First-principles data

According to r2SCAN meta-GGA, RhCu2 in P-3m1 (remark: without LO-TO splitting) has a highest-frequency Γ mode without LO–TO splitting of 248 cm^-1.

According to r2SCAN meta-GGA, TaWGeSi3 in P4mm (+1.6% biaxial strain parallel to (100)) (remark: without LO-TO splitting) has a highest-frequency Γ mode without LO–TO splitting of 370 cm^-1.

According to GGA-PBEsol, VCu in Pm-3m (remark: without LO-TO splitting) has a highest-frequency Γ mode without LO–TO splitting of 193 cm^-1.

At the PET-OMat-S (machine-learned potential) level, HfTi2Hg3 in P4/mmm (remark: without LO-TO splitting) shows a highest-frequency Γ mode without LO–TO splitting of 190 cm^-1.

According to GGA-PBEsol, MgCdSe2 in R3m (remark: without LO-TO splitting) has a highest-frequency Γ mode without LO–TO splitting of 278 cm^-1.

At the HSE06 hybrid DFT level, Cu2Al3 in I4/mmm (remark: without LO-TO splitting) shows a highest-frequency Γ mode without LO–TO splitting of 267 cm^-1.

At the GGA-PBEsol level, Ra4S3O in C2/m (remark: without LO-TO splitting) shows a highest-frequency Γ mode without LO–TO splitting of 266 cm^-1.

According to GGA-PBEsol, Ca4Cu4SbAs3 in I4mm (at 10 GPa) (remark: without LO-TO splitting) has a highest-frequency Γ mode without LO–TO splitting of 278 cm^-1.

According to GGA-PBEsol, YMg2SbO6 in R3 (remark: without LO-TO splitting) has a highest-frequency Γ mode without LO–TO splitting of 676 cm^-1.

At the HSE06 hybrid DFT level, HfPt in Pmma (remark: without LO-TO splitting) shows a highest-frequency Γ mode without LO–TO splitting of 147 cm^-1.

According to GGA-PBEsol, CaMgO2 in Pmmn (remark: without LO-TO splitting) has a highest-frequency Γ mode without LO–TO splitting of 528 cm^-1.

At the GGA-PBEsol level, CaPdGa2Sn in I4mm (remark: without LO-TO splitting) shows a highest-frequency Γ mode without LO–TO splitting of 188 cm^-1.

According to r2SCAN meta-GGA, B7N6Sb in R3m (remark: without LO-TO splitting) has a highest-frequency Γ mode without LO–TO splitting of 1252 cm^-1.

According to GGA-PBEsol, Sb2Se3 in R-3c (remark: without LO-TO splitting) has a highest-frequency Γ mode without LO–TO splitting of 184 cm^-1. In experiments on Sb2Se3 (Pnma), the highest zone-centre phonon is 213 cm⁻¹ (at 300 K, by Raman spectroscopy, on a single crystal).

At the GGA-PBEsol level, InGa4PAs4 in R3m (remark: without LO-TO splitting) shows a highest-frequency Γ mode without LO–TO splitting of 328 cm^-1.

At the HSE06 hybrid DFT level, MgY3O in Pm-3m (remark: without LO-TO splitting) shows a highest-frequency Γ mode without LO–TO splitting of 352 cm^-1.

According to GGA-PBEsol, InGa3AsSb3 in R3m (-3% biaxial strain in the (0001) plane) (remark: without LO-TO splitting) has a highest-frequency Γ mode without LO–TO splitting of 249 cm^-1.

At the rVV10 level, 1T-HfSe2 in P-3m1 (ε_[1-100] = +1.6%, uniaxial) (remark: without LO-TO splitting) shows a highest-frequency Γ mode without LO–TO splitting of 203 cm^-1.

At the r2SCAN meta-GGA level, Mg4SnGeO8 in F-43m (remark: without LO-TO splitting) shows a highest-frequency Γ mode without LO–TO splitting of 776 cm^-1.

According to GGA-PBEsol, Cu2SnSb in R-3m (remark: without LO-TO splitting) has a highest-frequency Γ mode without LO–TO splitting of 166 cm^-1.

At the GGA-PBEsol level, MnCoZn4 in P4/mmm (ε_[100] = -3%, uniaxial) (remark: without LO-TO splitting) shows a highest-frequency Γ mode without LO–TO splitting of 263 cm^-1.

According to HSE06 hybrid DFT, TiTa2N in P4/nmm (remark: without LO-TO splitting) has a highest-frequency Γ mode without LO–TO splitting of 678 cm^-1.

According to GGA-PBEsol, ZnIr2Ga in Fm-3m (on the lattice of ZnCo2Ga) (remark: without LO-TO splitting) has a highest-frequency Γ mode without LO–TO splitting of 308 cm^-1.

According to GGA-PBEsol, Sr3AlO4F in I4/mcm (remark: without LO-TO splitting) has a highest-frequency Γ mode without LO–TO splitting of 732 cm^-1.

According to r2SCAN meta-GGA, Zn5SeTe4 in I-4 (remark: without LO-TO splitting) has a highest-frequency Γ mode without LO–TO splitting of 200 cm^-1.

At the r2SCAN+D3(BJ) level, CaBi2ZrO6 in R3 (at 4.5 GPa) (remark: without LO-TO splitting) shows a highest-frequency Γ mode without LO–TO splitting of 673 cm^-1.

According to GGA-PBEsol, Cs2PbO3 in Cmc21 (remark: without LO-TO splitting) has a highest-frequency Γ mode without LO–TO splitting of 568 cm^-1.

According to r2SCAN meta-GGA, NiSi2 in Fm-3m (remark: without LO-TO splitting) has a highest-frequency Γ mode without LO–TO splitting of 334 cm^-1.

At the GGA-PBEsol level, Au2AgZn in P4/mmm (remark: without LO-TO splitting) shows a highest-frequency Γ mode without LO–TO splitting of 177 cm^-1.

At the GGA-PBEsol level, Ga4BSb5 in R3m (with the lattice vectors of Al4BSb5) (remark: without LO-TO splitting) shows a highest-frequency Γ mode without LO–TO splitting of 522 cm^-1.

According to r2SCAN meta-GGA, YCuSn in P63mc (with the lattice vectors of YAuSn) (remark: without LO-TO splitting) has a highest-frequency Γ mode without LO–TO splitting of 176 cm^-1.

At the optB88-vdW level, IrPdCuGa in F-43m (at 5 GPa) (remark: without LO-TO splitting) shows a highest-frequency Γ mode without LO–TO splitting of 219 cm^-1.